First-principles data

[G0W0@PBE] F₃In (R3̄c), at the r2SCAN geometry: calculated minimum direct band gap = 8.02 eV; vs expt.: band gap = 8.2 eV
[RPBE] berthierite (FeS₄Sb₂) (Pnma): volume per atom = 26.7 Å3/atom; vs expt.: volume = 21.65 Å³/atom (diffraction)
[revPBE+D3] spinel Cr₂FeS₄ (Fd3̄m) (remark: D3 may have made this false): spin moment per Fe atom = 2.91 μB, spin moment per Cr atom = 2.58 μB; vs expt.: ordered moment = 4.2 μB (for Fe, at 4.2 K, by neutron diffraction, on a powder), ordered moment = 2.9 μB (for Cr, 4.2 K, neutron powder diffraction)
[rev-vdW-DF2] La₃LuSe₆ (Pnnm): calculated energy band gap = 0.36 eV; vs expt.: band gap = 1.26 eV (powder, diffuse reflectance)